In₂Al₈P₅Sb₄As [Cm] | r2SCAN meta-GGA | density: 3.864 g/cm3 | average nearest-neighbour interatomic distance: 2.460 angstrom | cell length a: 21.53 angstrom | unit-cell parameter b: 4.132 angstrom | c-axis length: 11.67 angstrom | ∠(a, c) of the conventional cell: 105.9 °
L10 NiPd [P4/mmm], (110) surface, 11.5 Å film | EAM (force field) | surface energy: 1.64 J/m²
FeSb2 [Pnnm], (001) surface, 4.7 Å film | DFT (PBEsol) | average nearest-neighbour interatomic distance: 2.413 angstrom | slab thickness between the outermost nuclei: 3.007 angstrom | smallest interatomic separation: 2.253 angstrom
thortveitite-type scandium disilicate | DFT (PBEsol) | static dielectric constant: 10.4
Ba3Al2Si2 [Immm], neutral Al vacancy, 35-atom cell | DFT (PBEsol) | density of electronic states g(E) within roughly 0.4 eV on either side of the Fermi level: 0.561 states/eV per atom
alpha-LiAlO2 [R-3m], (11-20) surface, 5.6 Å film | PBE0@PBE | conduction band minimum below the vacuum level: 1.74 eV
ordered Mg₀.₆Zn₀.₄O [R3̄m], neutral Mg-site vacancy (site 1 of 2), 40 atoms/cell | PBE+D3(BJ) (remark: doubtful) | net spin magnetisation per cell: 0.001 Bohr magnetons
SrMg4Ti [P-6m2], neutral Ti-on-Mg antisite (next to 6 Mg), 36-atom cell | DFT-LDA | density of electronic states g(E) within roughly 0.4 eV on either side of the Fermi level: 1.037 states/eV per atom | spin polarization around the Fermi energy: -1.59 % | net spin magnetisation per cell: 6.026 Bohr magnetons | highest spin magnetic moment among all atomic sites: 0.701 Bohr magnetons
Ru3IrO8 [P2/m], N substituting for O (site 4 of 4), 6.25% N | r2SCAN meta-GGA | density of electronic states g(E) within roughly 0.4 eV on either side of the Fermi level: 0.504 states/eV per atom
SnSi5C6 [P31m], (10-10) surface, 9.5 Å film | DFT (PBE) | theoretical smallest direct gap: 2.150 eV
L10 FeNi [P4/mmm], (110) slab, 5.2 Å slab | SevenNet-0 (machine-learned potential) | surface energy: 2.12 J/m²
Ga₅PAs₂Sb₂ [R3m], (112̄0) slab, 8.2 Å slab | DFT (PBEsol) | conduction band minimum below the vacuum level: 4.07 eV
InGa2AlO6 [R3], Sn substituting for In, 1 in 4 | DFT-LDA | substitution energy E_sub: 1.52 eV
Cd₂SnGeO₆ [R3] | r2SCAN meta-GGA (remark: doubtful: it includes the strain energy of another functional's geometry) | heat of formation: -1.63 eV/atom
ZrAl3-type Pd₃Tl [I4/mmm], neutral Tl on the Pd site (site 3 of 3), supercell size: 32 atoms, chemical potential limit: Pd-rich | PET-OMat-S (machine-learned potential) | E_form: 1.21 eV
YScIn₂Al₂N₆ [C2] | HSE06 hybrid DFT | theoretical energy gap: 2.67 eV
Au3In [Pmmn] | r2SCAN meta-GGA | cell length a: 4.726 angstrom | unit-cell parameter b: 6.008 angstrom | c-axis length: 5.193 angstrom [expt.: a = 4.746, b = 5.864, c = 5.168 Å (diffraction, on the paper's own axes)]
MAX-phase Ti₂GaC, substitutional Pb impurity at the Ga site, 1 in every 8 substituted | DFT-LDA | density of electronic states g(E) within roughly 0.4 eV on either side of the Fermi level: 0.359 states/eV per atom
YLuCl₆ [P6̄], neutral Cl-site vacancy (next to 8 Cl, 2 Lu and 1 Y), 24-atom host supercell, chemical potentials taken from the elemental phases | r2SCAN meta-GGA | E_form: 4.27 eV
WP2 [Cmc21], (010) surface, 16.8 Å film | DFT (PBE) | surface energy: 1.41 J/m²
ordered InP₀.₅As₀.₅ [I4̄2d], neutral In on the As site, 32-atom host supercell, chemical potentials taken from the elemental phases | PET-MAD-S 1.6 (machine-learned potential) | E_form: 2.46 eV
orthorhombic antimony(III) selenide [Pnma], neutral Sb-site vacancy (6-fold site), 40 atoms/cell | r2SCAN+D3(BJ) | mean outward NN displacement Δr around the defect: -0.057 angstrom | maximum atomic displacement in the host lattice: 0.412 angstrom
TaVO₅ [P2₁/m], (010) slab, 7.4 Å slab | HSE06 hybrid DFT | ionization potential (IP): 7.68 eV
rocksalt zinc(II) oxide [Fm3̄m] | MACE-MPA-0 (machine-learned potential) | vL (polycrystal): 6.402 km s⁻¹ | polycrystalline shear wave velocity: 3.178 km s⁻¹ | Debye characteristic temperature from elastic data: 490.0 K [expt.: ZnO (P63mc): longitudinal speed of sound = 6350 m/s, transverse speed of sound = 2.84 km/s (Voigt-Reuss-Hill average of measured elastic constants); ZnO (wurtzite, P63mc): Debye temperature = 416 K (extrapolated to 0 K)]
ordered Si₀.₅Ge₀.₃₇₅Sn₀.₁₂₅ [Pm], neutral Ge-site vacancy (site 1 of 3), (100) biaxial strain ε = +0.75% (indexed on the ordered crystal's axes), 32 atoms per cell | DFT (PBEsol) | net spin magnetisation per cell: 0.001 Bohr magnetons | highest spin magnetic moment among all atomic sites: 0.000 Bohr magnetons
NASICON-type PbTi₄P₆O₂₄, neutral Ti-site vacancy (site 2 of 2), 35-atom host supercell, chemical potentials taken from the elemental phases | MACE-MPA-0 (machine-learned potential) | E_form: 16.16 eV
CrCo₃O₈ [R3̄m], sheet, 1L | PBE+D3(BJ) | total magnetic moment per atom: 0.27 μ_B/atom
In₃P₂As [I4̄m2], neutral P on the As site, 30-atom host supercell, chemical potentials taken from the elemental phases | PW91 (remark: doubtful: it includes the strain energy of another functional's geometry) | E_form: -0.10 eV
SnPbPt₂S₃Se₅, sheet | DFT (PBEsol) (remark: doubtful) | ionization potential (IP): 5.77 eV
BiSb₃Se₂Te₄, sheet | DFT (PBEsol) | ionization potential (IP): 5.19 eV
1T-niobium disulphide, sheet, layer count 5 | PBE+D3(BJ) | work function φ: 5.39 eV
manganese diboride (MnB₂) [P6/mmm], (112̄0) slab, 7.5 Å slab | DFT (PBE) (remark: not the ground state) | work function φ: 5.48 eV [expt.: MnB2 (P6/mmm): work function = 4.14 eV (probably effective work function, thermionic emission)]